First-principles data

crystal	symmetry	case	method	remark	result	measured
PbSiAs2	I-42d	-	LAK	-	theoretical lowest direct bandgap 0.409 eV	-
Ta3N5	No. 63	-0.5% (100) biaxial strain	r2SCAN meta-GGA	-	electron effective mass 0.44 m_0	-
Zr6CBi	No. 148	using the Zr6CSb cell parameters	r2SCAN+SOC	-	density of states N(E) averaged over approximately E_F ± 0.2 eV 0.512 states/eV per atom	-
Mg3MnO4	No. 47	-0.8% (010) biaxial strain	GGA-PBEsol	-	largest on-site spin moment 4.311 Bohr magnetons; magnetocrystalline anisotropy per atom (positive favours an easy axis over an easy plane) 0.001 meV per atom; magnetocrystalline anisotropy energy density (positive for an easy axis) 0.020 MJ/m³; m_L (most magnetic element) -0.001 Bohr magnetons; elastic strain energy 1.281 meV per atom; mean in-plane normal stress in the tension-positive convention -2.467 GPa	-
Sr2NiO3Cl	P4/nmm	-	r2SCAN meta-GGA	-	bulk modulus B 63 GPa	-
WS2	No. 187	-	GFN1-xTB (tight binding)	doubtful: it relaxed to a cell whose proportions differ from the given one's by over 8%	electron effective mass 0.66 m_0	-
C8H4N2	No. 14	at 1.5 gigapascals	PET-OMat-S+D3(BJ) (machine-learned potential)	-	atomic volume 10.1 A^3/atom	C8H4N2 (P21/c) at ambient pressure: volume = 11.77 Å³/atom (293 K, diffraction)
MgHg3STe3	R3m	on the lattice of MgCd3STe3	TPSSh	-	theoretical band gap 0.00 eV	-
IrFe8	I4/mmm	-	GGA-PBEsol	doubtful	atomic volume 10.7 A^3/atom	-
Nb3AlN2	No. 194	-3% (0001) biaxial strain, out-of-plane dimension fixed	DFT-LDA	-	theoretical band gap 0.00 eV	-
Bi2GeN2O2	No. 164	-	HSE06 hybrid DFT	-	electron effective mass 0.44 m_0	-
ordered Ti2Ru3BiSb0.5As0.5	No. 8	-3% (001) biaxial strain, out-of-plane dimension fixed	r2SCAN meta-GGA	-	elastic strain energy 45.52 meV per atom; mean in-plane normal stress in the tension-positive convention -14.98 GPa	-
MnFe3B4	No. 25	-	GGA-PBEsol	-	density of states N(E) averaged over approximately E_F ± 0.4 eV 0.701 states/eV per atom; spin polarization P close to the Fermi level -36.21 %; largest on-site spin moment 1.556 Bohr magnetons	-
TiAu4	No. 62	+0.75% (001) biaxial strain	HSE06 hybrid DFT	-	atomic volume 17.1 A^3/atom	-
HgInPTe	No. 160	-	GGA-PBEsol	-	bulk modulus B 52 GPa	-
KLaZrTiO6	F-43m	-	MACE-MPA-0 (machine-learned potential)	-	atomic volume 13.3 A^3/atom	-
W2NbAl5	No. 139	-	PET-OMAD-S (machine-learned potential)	-	bulk modulus B 152 GPa	-
ordered EuRhAl4Si0.5Ge1.5	No. 107	at 4 gigapascals	GGA-PBEsol	-	density of states N(E) averaged over approximately E_F ± 0.4 eV 0.598 states/eV per atom; largest on-site spin moment 6.509 Bohr magnetons	-
Co4Al3Si	P4/mmm	-	PET-OMat-S (machine-learned potential)	-	isotropic shear modulus μ (Hill approximation) 84.66 GPa; VRH Young's modulus 220.0 GPa; elastic stiffness constant C11 256.4 GPa; elastic stiffness constant C12 147.5 GPa; elastic stiffness constant C13 154.0 GPa; elastic stiffness constant C33 223.2 GPa	-
SrCrMoO6	Cm	-	GGA-PBEsol	-	atomic volume 16.6 A^3/atom	-
rock salt GaN	No. 225	-	MN12-SX	-	theoretical lowest direct bandgap 4.192 eV	GaN (wurtzite, P63mc): band gap = 3.4 eV (at Γ)
Ti2Si2WC5	P3m1	-	DFT-LDA	-	density of states N(E) averaged over approximately E_F ± 0.2 eV 0.385 states/eV per atom	-
ScIr2Ga4	R-3m	-	r2SCAN+rVV10	-	atomic volume 15.9 A^3/atom	-
Ta3W2Mo4	P-3m1	-	r2SCAN meta-GGA	-	atomic volume 16.3 A^3/atom	-